Simulation summary

r²SCAN predicts that NiTi₃S₆ (R-3) (+3% uniaxial strain along [1-100]) has a volume of 17 Å³ per atom. Experimentally, unstrained NiTi3S6 (R-3) has a volume of 16.95 Å³/atom (diffraction).
GFN1-xTB (tight binding) predicts that Ge₂Si₁₁C (Imm2) (at 6 GPa) has a volume of 19 Å³ per atom.
MACE-MPA-0 (machine-learned potential) gives Ag₂Sb₂MnTe₆ (C2/m) a volume of 30 Å³ per atom.
PET-OMat-S (machine-learned potential) gives Hf3FeIr2 (P4/mmm) (-2.4% biaxial strain in the (001) plane) a volume of 17 Å³ per atom.
MACE-MPA-0 (machine-learned potential) gives Co₂Ti₂Y (I4/mmm) a volume of 17 Å³ per atom.
GGA-PBEsol predicts that lead hafnium oxide (P6₃/mmc) has a volume of 14 Å³ per atom. In the lab, PbHfO3 (Pbam) shows a volume of 14.10 Å³/atom (100 K, diffraction).
GGA-PBEsol predicts that Lu3InN2 (P63/mmc) has a volume of 17 Å³ per atom.
PET-OMat-S (machine-learned potential) predicts that K5CuAs2 (R-3m) has a volume of 32 Å³ per atom. When K5CuAs2 (P63/mmc) is measured, the volume is 29.38 Å³/atom (diffraction).
HSE06+D3 predicts that C₁₄H₂₄Ge₂ (C2/m) has a volume of 10 Å³ per atom.
MACE-MPA-0 (machine-learned potential) predicts that Ni₉PtFe₂ (Cmmm) (-1.5% uniaxial strain along [001]) has a volume of 11 Å³ per atom.
LDA gives Bi₃S₄ (R-3m) (-1.6% biaxial strain in the (0001) plane) a volume of 25 Å³ per atom.
r²SCAN predicts that TiMgN₂ (R-3m) has a volume of 10 Å³ per atom.
r²SCAN+D3(BJ)-ATM predicts that C₃H₈ClNO₄ (P2₁/c) (at 2 GPa) has a volume of 8 Å³ per atom. When C3H8ClNO4 (P21/c) at ambient pressure is measured, the volume is 9.71 Å³/atom (293 K, diffraction).
GGA-PBEsol predicts that Na3TeF (Pm-3m) has a volume of 20 Å³ per atom.
GGA-PBEsol gives BaTiAs2O8 (P-3) a volume of 14 Å³ per atom.
r²SCAN gives Al3BNAs3 (Cm) a volume of 17 Å³ per atom.
GGA-PBEsol predicts that Fe2Sn (P-3m1) has a volume of 14 Å³ per atom. When Fe2Sn (P63/mmc) is measured, the volume is 13.45 Å³/atom (diffraction).
r²SCAN predicts that Y2SnC (P63/mmc) (-3.6% uniaxial strain along [11-20]) has a volume of 22 Å³ per atom.
PET-OMat-S (machine-learned potential) gives Al₈P₂As₄BiSb (I-42m) a volume of 25 Å³ per atom.
GGA-PBEsol predicts that SnSi₂ (I4/mmm) has a volume of 19 Å³ per atom.
PET-OMat-S (machine-learned potential) predicts that Co₃Ge (Pm-3m) has a volume of 11 Å³ per atom.
MACE-MPA-0 (machine-learned potential) gives Al₃FeZr₂ (P6₃/mmc) (remark: not the ground state) a volume of 17 Å³ per atom.
GGA-PBEsol predicts that Ni₃MnS₄ (P-43m) has a volume of 16 Å³ per atom.
PET-OMat-S (machine-learned potential) gives PbTi3O7 (P21/m) a volume of 13 Å³ per atom.
HSE predicts that Zn5Ir6Al (Immm) (+1% uniaxial strain along [100]) has a volume of 14 Å³ per atom.
GGA-PBEsol gives Sn₂In₂Cu₅ (P-3m1) (at 0.5 GPa) a volume of 18 Å³ per atom.
BEEF-vdW predicts that In₂NaAgTe₄ (Fmm2) has a volume of 38 Å³ per atom.
revTPSS gives RbNiO6I (P312) (at 6 GPa) a volume of 14 Å³ per atom.
PET-OMat-S (machine-learned potential) predicts that Hg₄ZnMgS₂Se₄ (Cm) has a volume of 27 Å³ per atom.
GGA-PBEsol gives LaZnSrBaTe₄ (P2/m) a volume of 34 Å³ per atom.
r²SCAN predicts that AlB₄N₅ (I-4) (+3% uniaxial strain along [001]) has a volume of 7 Å³ per atom.
r²SCAN gives TiZnH₆ (Fm-3m) a volume of 11 Å³ per atom.